Crystal & Space group & System & observed & Theory & Remark & Result \\
\hline
NaLi₃H₄Se₄ & C2, #5 & - & - & DFT-r2SCAN & - & average high-frequency dielectric constant 3.147; static refractive index n(0) averaged over directions 1.774 \\
SrPbBr2Cl2 & P-4m2 & - & - & DFT-r2SCAN & - & average high-frequency dielectric constant 3.741; static refractive index n(0) averaged over directions 1.934; double refraction (ne − no) -0.054 \\
LuPO₄ & P4/nbm, #125 & - & LuPO4 (I41/amd): refractive index 1.675 (at 589 nm, in the basal plane) & DFT (LDA) & - & average high-frequency dielectric constant 3.750; static refractive index n(0) averaged over directions 1.937; double refraction (ne − no) -0.020 \\
CsK₃Au₂As₂ & Pm, #6 & - & - & r²SCAN+D3(BJ)-ATM & doubtful & average high-frequency dielectric constant 6.344; static refractive index n(0) averaged over directions 2.519 \\
Lu₂O₃ & Pnma, #62 & in the unit cell of Y₂O₃ & unstrained Lu2O3 (Ia-3): electronic permittivity 4, refractive index 1.9349 (single crystal, at 589.3 nm, small-prism refractometry) & DFT-r2SCAN & - & average high-frequency dielectric constant 4.443; static refractive index n(0) averaged over directions 2.108 \\
RbIrSe₂ & R3m, #160 & - & - & DFT-PBEsol & doubtful & average high-frequency dielectric constant 10.53; lattice thermal conductivity (κxx + κyy + κzz)/3 at 300 K 7.324 W/m-K; in-plane (⊥ c) lattice thermal conductivity at 300 K 9.990 W/m-K; lattice contribution to the c-axis thermal conductivity at 300 K 1.993 W/m-K; average κL at 300 K (isotopically pure) 7.522 W/m-K; static refractive index n(0) averaged over directions 3.245 \\
Na₂InGaH₄ & Amm2, #38 & under uniaxial strain of +2.4% in the [001] direction, other dimensions fixed & - & DFT-PBEsol & doubtful & average high-frequency dielectric constant 7.510; static refractive index n(0) averaged over directions 2.740 \\
alpha-Bi2O3 & P21/c & - & refractive index 2.42 (α (bismite), at 589 nm) & r²SCAN+D4 & - & average high-frequency dielectric constant 5.918; static refractive index n(0) averaged over directions 2.433 \\
K₂CdBr₃Cl & Cm, #8 & - & - & DFT-PBEsol & - & average high-frequency dielectric constant 3.250; static refractive index n(0) averaged over directions 1.803 \\
La₃Se₂SF₃ & R32, #155 & - & - & DFT-PBEsol & doubtful & average high-frequency dielectric constant 6.396; static refractive index n(0) averaged over directions 2.529 \\
MgCd₂ZnS₂O₂ & Pm, #6 & - & - & DFT-PBEsol & doubtful & average high-frequency dielectric constant 5.604; static refractive index n(0) averaged over directions 2.367 \\
InGa₃P₄ & P3m1, #156 & under biaxial strain of -3.6% in the (10-10) plane, other dimensions fixed & - & DFT-r2SCAN & doubtful & average high-frequency dielectric constant 9.047; static refractive index n(0) averaged over directions 3.008 \\
Ca₃SnF₂ & Cmcm, #63 & ε_biax = +0.8% in the (001) plane & - & DFT-PBEsol & doubtful & average high-frequency dielectric constant 10.83; static refractive index n(0) averaged over directions 3.291 \\
YNbO₄ & I4₁/amd, #141 & - & - & r²SCAN+D3(BJ)-ATM & - & average high-frequency dielectric constant 3.771; static refractive index n(0) averaged over directions 1.942; double refraction (ne − no) 0.146 \\
FrRbKNaOBr₂ & Imm2, #44 & - & - & DFT-r2SCAN & - & average high-frequency dielectric constant 2.800; static refractive index n(0) averaged over directions 1.673 \\
Li₂MgZnH₆ & R3, #146 & P = 3 GPa & - & r²SCAN+D4 & - & average high-frequency dielectric constant 4.408; static refractive index n(0) averaged over directions 2.099; double refraction (ne − no) 0.030 \\
LaYIn₂S₆ & Pmn2₁, #31 & - & - & DFT-PBEsol & - & average high-frequency dielectric constant 8.660; static refractive index n(0) averaged over directions 2.943 \\
Cs₂NaRhCl₆ & Fm-3m, #225 & - & - & DFT-PBEsol & doubtful & average high-frequency dielectric constant 3.445; static refractive index n(0) averaged over directions 1.856 \\
MgV2S6 & C2/m & +1.5% biaxial strain in the (001) plane & - & DFT-PBEsol & doubtful & average high-frequency dielectric constant 10.86; static refractive index n(0) averaged over directions 3.296 \\
Sr₂HgO₃ & I4/mmm, #139 & - & - & DFT-PBEsol & doubtful & average high-frequency dielectric constant 6.704; static refractive index n(0) averaged over directions 2.589 \\
K₂GaBiO₄ & P2/m, #10 & - & - & DFT-PBEsol & - & average high-frequency dielectric constant 4.784; static refractive index n(0) averaged over directions 2.187 \\
Cs₂Cu₂Cl₂IBr & Amm2, #38 & - & - & DFT-r2SCAN & - & average high-frequency dielectric constant 3.520; static refractive index n(0) averaged over directions 1.876 \\
RbC₂N₂Br & C2/m, #12 & ε_biax = -1.5% in the (001) plane & - & EV93 & - & average high-frequency dielectric constant 2.239; static refractive index n(0) averaged over directions 1.496 \\
BeCd4Se3Te2 & Imm2 & - & - & DFT-r2SCAN & doubtful & average high-frequency dielectric constant 6.883; static refractive index n(0) averaged over directions 2.624 \\